Computed values

crystal, space group, case, functional, remark, result, lab value
Ba2IrPt2, Cmce, -, r2SCAN, -, computed E_gap 0.00 eV, -
ZrIrSn, F-43m, -, r2SCAN, -, volume per atom 21.5 Å³/atom, ZrIrSn (P-62m): volume 18.88 Å³/atom (diffraction)
KSc2F7, C2/m, -, r2SCAN+rVV10, -, net spin moment 0.00 μB per atom, -
Nb10Ge7, P-31m, -, r2SCAN, -, ρ_calc 8.39 g/cm^3; E_compound − E_competing phases 8 meV per atom; cohesive energy per atom 5.90 eV atom⁻¹; total density of states (TDOS) at EF 0.57 per eV per atom, -
TlVO3, Pbcm, -, r2SCAN, -, ρ_calc 6.05 g/cm^3; E_compound − E_competing phases 2 meV per atom; cohesive energy per atom 5.16 eV atom⁻¹, density 6.09 g/cm³ (290 K)
(H + Cl)/Si(111) at coverages θ_H = 2/3 and θ_Cl = 1/3, -, -, PBEsol, -, E_graft -0.225 eV per site, -
TmRhS3, R-3, -, r2SCAN, 4f moments left out, net spin moment 0.00 μB per atom, -
tungsten (W), Im-3m, (211) facet, PBE, -, E_vac − EF 4.33 eV, "work function 4.5 eV ((211) face, photoelectric)"
(100)-oriented PrFeSi3 surface, I4mm, spin-restricted, r2SCAN, -, E_vac − EF 3.98 eV, -
ZnSnS3, Cmc21, -, HSE06, -, computed E_gap 1.05 eV, -
LaAcPtGe, Amm2, -, r2SCAN, -, computed E_gap 0.00 eV, -
tetragonal diplatinum silicide, -, -, r2SCAN, -, volume per atom 15.4 Å³/atom, volume 15.49 Å³/atom (diffraction)
"aluminum-doped 4H-SiC with a doping concentration of 10^17 cm⁻³, annealed at 1200 °C after growth at 1700 °C, an anion share of 0.5 and a hydrogen pressure of 10^−1 bar", -, -, VASP (PBEsol with hybrid band edges), "hydrogen from H2 or its compound with the anion, whichever gives it the lower chemical potential; in holes, at the solubility limit", log10 of the maximum achievable doping in cm⁻³ 16.88, -
"GaN: GaN with 2 N added, in charge state +1, structure 7eb152", -, -, r2SCAN, -, energy referenced to the starting point -0.60 eV, -
La4Pb, I4/m, -, r2SCAN+rVV10, -, volume per atom 32.9 Å³/atom, -
ReB2-type tungsten diboride, P63/mmc, -, r2SCAN, -, ρ_calc 11.91 g/cm^3; E_compound − E_competing phases -37 meV per atom; total density of states (TDOS) at EF 0.10 per eV per atom, WB2 (hexagonal): density 12.75 g/cm³
1.04-micrometre layer of AlAs containing 5 × 10¹⁵ dopant atoms per cubic centimetre, -, -, golden-rule ionisation rates on PBE orbitals with energies matched to HSE06, -, threshold for impact ionisation by electrons 3.80 eV, -
Tl(BF4)F2, Pnma, -, r2SCAN+rVV10, -, ρ_calc 5.43 g/cm^3; E_compound − E_competing phases 9 meV per atom; cohesive energy per atom 4.28 eV atom⁻¹, -
ScMg2, P63/mmc, -, r2SCAN, -, ρ_calc 2.22 g/cm^3; E_compound − E_competing phases 40 meV per atom; cohesive energy per atom 2.48 eV atom⁻¹; total density of states (TDOS) at EF 1.06 per eV per atom, -
(100)-oriented BaIr2Al2 surface, P4/nmm, -, PBE, -, surface energy per unit area 1.13 J/m², -
(111)-oriented Heusler Ni2ZrAl surface, -, spin-restricted, PBE, -, surface energy per unit area 1.94 J/m², -
lanthanum fluoride selenide (LaSeF), P63/mmc, -, r2SCAN, -, E_f -3.35 eV atom⁻¹, -
(11-20)-oriented AlB2-type ThAl2 surface, -, -, PBE, -, surface energy per unit area 1.43 J/m², -
Rb3B2C6, R-3m, "(0001) surface, another cut", r2SCAN+rVV10, -, surface energy per unit area 0.15 J/m², -
rubidium germanium iodide (RbGeI3), P212121, H_i, "r2SCAN+rVV10, against HSE06's band edges", -, interstitial hydrogen acceptor energy EA − EV 0.58 eV; distance of the deepest charge transition level from the closer band edge 0.58 eV, -
tetragonal bismuth oxide bromide, P4/nmm, -, HSE06+D3, -, E_f -1.17 eV atom⁻¹, formation enthalpy -297 kJ/mol
(110)-oriented alpha-molybdenum disilicide surface, I4/mmm, -, PBE, -, E_vac − EF 4.16 eV, MoSi2 (I4/mmm): work function 4.73 eV
Hf3Rh4HgCd, I4mm, -, r2SCAN+rVV10, -, net spin moment 0.00 μB per atom, -
BaNi2B2, I4/mmm, -, r2SCAN, -, E_f -0.20 eV atom⁻¹, -
DyMgNi4, F-43m, (111) surface, PET-MAD, -, "energy of the N2 dissociation transition state, optimised and evaluated with a machine-learned interatomic potential 0.22 eV; machine learning force field (MLFF) energy of nondissociative N2 adsorption at MLFF-relaxed geometries -1.33 eV; N2 dissociation final-state energy EFS (adjacent fragments, ML potential energies and geometries) 0.07 eV", -
Rh4Ga3Ge, Im-3m, -, r2SCAN, the magnetic order is undecided, highest magnetic moment on any atom 0.07 μ_B; μ0M 0.03 T; unsigned degree of spin polarisation at EF 31 %; energy gain of the FM state over the most stable alternative spin configuration 0.0 meV per magnetic atom, -
Si4O7Br2, C2, -, r2SCAN, -, E_f -2.60 eV atom⁻¹, -